HSE06 run on In3AlSbAs3 [Pmm2, #25] finished: mean atomic volume = 28.6 Å³/atom
PET-MAD-S 1.6 (machine-learned potential) run on Cs2CaMgAs2 [P-4m2] (remark: without LO-TO splitting) finished: highest Γ-point phonon frequency = 246 1/cm
LDA run on GaAl2B2As5 [R3m, #160] finished: calculated band gap Eg = 0.26 eV
HSE06 run on Al2NP [Cm, #8], -3% uniaxial strain along [100] finished: calculated minimum vertical band gap = 1.013 eV
PBEsol run on Pt4SiP [R-3m, #166] (remark: doubtful: the cell is unstable against strain in DFT) finished: elastic modulus C11 = 239.9 GPa, elastic modulus C12 = 250.1 GPa, elastic modulus C13 = 194.3 GPa, elastic modulus C33 = 296.1 GPa, elastic modulus C44 = -67.64 GPa
r2SCAN+D3(BJ) run on NaGaO2 [I-42d] finished: static εr = 7.1
MACE-MPA-0 (machine-learned potential) run on Ga2AlP2As [P-3m1], at 4.5 GPa (remark: without LO-TO splitting) finished: highest Γ-point phonon frequency = 259 1/cm
PBEsol run on Mo2IrNi [Cmmm, #65] finished: K0 = 300 GPa
r2SCAN run on CdHg3ZnS5 [R3m] finished: E_f = -0.48 eV per atom
HSE06 run on MnCoRhSn [Pmmm] (remark: doubtful: it relaxed to a cell whose proportions differ from the given one's by over 8%) finished: density of states within about 0.2 eV of the Fermi energy = 0.352 states/eV per atom, spin polarisation of the electronic states near the Fermi level = -17.20 %, polycrystalline shear modulus in the Voigt-Reuss-Hill approximation = 63.32 GPa, Young's modulus (Voigt–Reuss–Hill average) = 164.0 GPa, maximum spin magnetic moment on a single atom = 4.256 Bohr magnetons, VRH Poisson's ratio = 0.295
PBEsol run on Nb2Ni [I4/mcm, #140] finished: E_f = -0.18 eV per atom
DD-RSH-CAM run on LiZrPdIn [F-43m, #216] finished: calculated minimum vertical band gap = 1.040 eV
r2SCAN run on L21 NbCo2Al, -0.8% biaxial strain in the (001) plane finished: density of states within about 0.2 eV of the Fermi energy = 0.210 states/eV per atom, ⟨vF⟩ = 4.521 10⁵ m/s, spin polarisation of the electronic states near the Fermi level = 99.98 %, maximum spin magnetic moment on a single atom = 1.180 Bohr magnetons, elastic strain energy = 1.690 meV/atom, mean in-plane stress σ∥ (positive = tensile) = -2.607 GPa [measured: unstrained NbCo2Al (Fm-3m): ordered moment 0.67 μB (for Co)]
RS-DDH run on Na2LiInBr6 [R3, #146] finished: calculated band gap Eg = 5.41 eV
mBEEF run on ZrSnS3Se [C2/m, #12] (remark: doubtful: it includes the strain energy of another functional's geometry) finished: E_f = -0.96 eV per atom
r2SCAN0 run on LiMgSb [P63mc] finished: calculated band gap Eg = 2.55 eV
PBEsol run on GaBP2 [P-4m2], -0.8% uniaxial strain along [100] (remark: doubtful: the gap is so narrow that the bands may be crossed or inverted) finished: calculated band gap Eg = 0.12 eV
PBEsol run on InAu2ZnAl [P3m1, #156] finished: E_f = -0.22 eV per atom
r2SCAN run on In3Al2P2Sb3 [R3m, #160], -1.5% uniaxial strain along [1-100] finished: mean atomic volume = 28.7 Å³/atom
r2SCAN run on MgB2GeN4 [I-42m, #121], at 16 GPa finished: unit cell dimension a = 3.929 angstrom, length of lattice vector c = 8.285 angstrom, mass density = 4.534 g/cc, average nearest-neighbor distance ⟨dNN⟩ = 1.679 angstrom, smallest first-neighbour distance of boron = 1.617 angstrom, longest B bond length in the first coordination shell = 1.617 angstrom
rSCAN run on TiRuCoGa [F-43m, #216], at 2 GPa finished: mean atomic volume = 12.9 Å³/atom
HSE06+D3(BJ) run on Ga2TeS4 [C2/m, #12] (remark: doubtful: the cell and its end members may not have kept one structure) finished: E_mix (ref. Ga2Te5 and Ga2S5, both C2/m) = -148.5 meV/atom
HSE06+D3(BJ) run on Zr3TiSe2Te6 [P2/m, #10], +1% biaxial strain in the (001) plane finished: mean atomic volume = 26.5 Å³/atom
r2SCAN+rVV10 run on CaPb2Br5Cl [Cm] finished: calculated band gap Eg = 3.64 eV